Simulation summary

At the PBEsol level, FeSeS in #10 (SL with (m, n) = (1, 1)) (remark: doubtful) shows an ε∞ (isotropic average) of 24.25 and a long-wavelength index of refraction (isotropic average) of 4.925.

According to PBE+D3(BJ), Cs2Na2TeS in #99 (SL with (m, n) = (1, 1)) has an ε∞ (isotropic average) of 4.215, a long-wavelength index of refraction (isotropic average) of 2.053 and an optical birefringence (extraordinary minus ordinary) of -0.015.

At the LDA level, WMoSe2S2 in #187 (SL with (m, n) = (2, 2)) (remark: doubtful) shows an ε∞ (isotropic average) of 13.52 and a long-wavelength index of refraction (isotropic average) of 3.677.

At the PBE+D3(BJ) level, Mo2S2TeSe in #160 (SL with (m, n) = (1, 1)) (remark: doubtful) shows an ε∞ (isotropic average) of 15.56 and a long-wavelength index of refraction (isotropic average) of 3.944.

According to PBE, Al4P3As in #38 has an ε∞ (isotropic average) of 8.461 and a long-wavelength index of refraction (isotropic average) of 2.909.

At the PBE level, Ge2SnSiO8 in P1 (1 + 1 superlattice) shows an ε∞ (isotropic average) of 2.863 and a long-wavelength index of refraction (isotropic average) of 1.692.

According to PBEsol, Cs2Cd2Br3Cl3 in #166 (SL with (m, n) = (1, 1)) (remark: doubtful) has an ε∞ (isotropic average) of 4.022 and a long-wavelength index of refraction (isotropic average) of 2.005.

Experiment gives GaN (P63mc) an electronic permittivity of 5.5 and a refractive index of 2.4 (hexagonal). At the PBE level, gallium mononitride shows an ε∞ (isotropic average) of 5.813 and a long-wavelength index of refraction (isotropic average) of 2.411.

At the r2SCAN level, NaAgCl2 in #59 (SL with (m, n) = (2, 2)) shows an ε∞ (isotropic average) of 3.329 and a long-wavelength index of refraction (isotropic average) of 1.825.

According to PBEsol, lanthanum yttriate in #156 (SL with (m, n) = (1, 1)) has an ε∞ (isotropic average) of 4.717, a long-wavelength index of refraction (isotropic average) of 2.172 and an optical birefringence (extraordinary minus ordinary) of -0.039.

Experimentally, TiO2 (I41/amd) has an electronic permittivity of 6.25 (anatase, at 600 nm), a refractive index of 2.52 (anatase) and a size of the birefringence of 0.073 (anatase, at 589 nm, uniaxial negative). At the LDA level, anatase titanium(IV) oxide in #141 shows an ε∞ (isotropic average) of 6.749, a long-wavelength index of refraction (isotropic average) of 2.598 and an optical birefringence (extraordinary minus ordinary) of -0.118.

At the LDA level, Ba2F2IBr in #99 (SL with (m, n) = (1, 1)) shows an ε∞ (isotropic average) of 3.444, a long-wavelength index of refraction (isotropic average) of 1.856 and an optical birefringence (extraordinary minus ordinary) of -0.046.

According to PBE+D3(BJ), WSSe in #187 (remark: doubtful) has an ε∞ (isotropic average) of 12.54 and a long-wavelength index of refraction (isotropic average) of 3.541.

When Al0.5Ga0.5N (alloy, P63mc) is measured, the electronic permittivity is 4.4 (film, in the basal plane, infrared ellipsometry). According to PBE, AlGaN2 in #156 (SL with (m, n) = (1, 1)) has an ε∞ (isotropic average) of 5.078, a long-wavelength index of refraction (isotropic average) of 2.253 and an optical birefringence (extraordinary minus ordinary) of 0.035.